Computed values

| Formula | Space group | System | Functional | Remark | Result | experiment |
|---|---|---|---|---|---|---|
| trigonal Zn3Be3Se4Te2 | #156 | - | PET-OMAD-S (machine-learned potential) | - | VRH shear modulus G 31.63 GPa; Young's modulus E in the Hill approximation 81.07 GPa; elastic tensor component C11 103.6 GPa; elastic tensor component C12 39.00 GPa; elastic tensor component C13 35.61 GPa; elastic tensor component C33 131.2 GPa | - |
| hexagonal CuK2 | #191 | - | DFT (PBEsol) | - | elastic tensor component C44 1.66 GPa | - |
| wurtzite cadmium sulfide | #186 | - | MACE-MPA-0 (machine-learned potential) | - | V/N 26.3 Å3/atom | volume = 25.12 Å³/atom (diffraction) |
| orthorhombic VTiHf2O8 | #25 | uniaxial strain ε = +1.6% along [010] | PET-OMat-S (machine-learned potential) | - | V/N 13.0 Å3/atom | - |
| rhombohedral Ru7Mo6 | #166 | - | r²SCAN+rVV10 | - | formation energy from the elements 0.16 eV/atom | - |
| orthorhombic Pd6Fe2V | #69 | - | PET-OMat-S (machine-learned potential) | - | VRH shear modulus G 66.73 GPa; Young's modulus E in the Hill approximation 174.3 GPa; isotropic Poisson ratio (VRH) 0.306; aggregate compressional wave velocity VP 4.826 km/s; polycrystalline shear wave velocity 2.551 km/s; θD from elastic constants 348.9 K | - |
| tetragonal CrMo8 | #139 | - | MACE-MPA-0 (machine-learned potential) | - | elastic tensor component C44 85.66 GPa; isotropic Poisson ratio (VRH) 0.337; aggregate compressional wave velocity VP 6.727 km/s; polycrystalline shear wave velocity 3.339 km/s; θD from elastic constants 449.3 K | - |
| monoclinic Mo4ZrHfO16 | #12 | uniaxial strain ε = +2% along [100] | r2SCAN meta-GGA | - | calculated minimum vertical band gap 3.324 eV | - |
| USi3 | Pm-3m | +0.5% biaxial strain in the (001) plane | DFT (PBEsol) | - | lowest optical-branch frequency at the BZ center (negative for an imaginary mode) 184.4 1/cm | - |
| tetragonal copper sulfate | #82 | same cell size and shape as AgSO4 | AM05 | doubtful: the cells may be in different spin or electronic states, so their differences needn't come from the stated change | magnetic moment 0.17 μB/atom | - |
| C4H6O2S2 | P-1 | - | rVV10 | - | lowest optical-branch frequency at the BZ center (negative for an imaginary mode) 54.08 1/cm | - |
| cubic YCa2SbO6 | #225 | - | HSE06 hybrid DFT | - | theoretical density 4.622 g/cm^3; average distance from each atom to its closest neighbor 2.164 Å; a-axis length 8.222 Å; mean bond length between the Ca site and its 12 nearest neighbours 2.909 Å | - |
| tetragonal Hg8Ge | #139 | - | DFT (PBEsol) | - | V/N 22.8 Å3/atom | - |
| SnTe3 | P4/nmm | - | MACE-MPA-0 (machine-learned potential) | - | formation energy from the elements -0.13 eV/atom | - |
| Rh5PtAl6 | Cmmm | - | SevenNet-l3i5 (machine-learned potential) | - | bulk elastic modulus 191 GPa | - |
| hexagonal AuCdSb | #186 | - | DFT (PBEsol) | - | theoretical density 10.33 g/cm^3; average distance from each atom to its closest neighbor 2.821 Å; a-axis length 4.472 Å; c-axis length 8.001 Å; mean bond length between the Cd site and its 3 nearest neighbours 2.817 Å | - |
| trigonal PtTaSe2Te2 | #164 | - | rVV10 | - | elastic tensor component C33 37.36 GPa; elastic tensor component C44 16.75 GPa; isotropic Poisson ratio (VRH) 0.261 | - |
| orthorhombic C8H6I2N2 | #29 | - | PET-MAD-S 1.6+D3(BJ) (machine-learned potential) | without LO-TO splitting | highest Γ-point phonon frequency 3485 1/cm | - |
| orthorhombic BaBF5 | #31 | under biaxial strain of +1.5% in the (001) plane | HSE06 hybrid DFT | - | calculated minimum vertical band gap 9.745 eV | - |
| K2Ti4O9 | C2/m | -1.2% uniaxial strain along [010] | r2SCAN meta-GGA | doubtful | hole effective mass mh* harmonically averaged over directions 5.370 m_e | - |
| trigonal Pb3Al2La2Ge | #156 | uniaxial strain ε = -0.8% along [11-20] | DFT (PBEsol) | - | a-axis length 4.852 Å; c-axis length 10.85 Å; theoretical density 7.754 g/cm^3; average distance from each atom to its closest neighbor 2.935 Å; shortest Pb nearest-neighbour distance 2.802 Å; largest Pb–ligand distance in the first coordination shell 2.868 Å | - |
| trigonal TiScGeN | #164 | - | SCAN+rVV10 | - | V/N 13.9 Å3/atom | - |
| monoclinic WLuCa2O6 | #12 | - | r2SCAN meta-GGA | - | density of states within about 0.2 eV of the Fermi energy 0.456 states/eV per atom | - |
| ScGeBiTe4 | - | nanosheet, +1.5% in-plane biaxial strain | PET-MAD-S 1.6 (machine-learned potential) | - | E_strained − E_unstrained 2.885 meV atom⁻¹; mean in-plane 2D stress (positive = tensile) 1.333 N/m | - |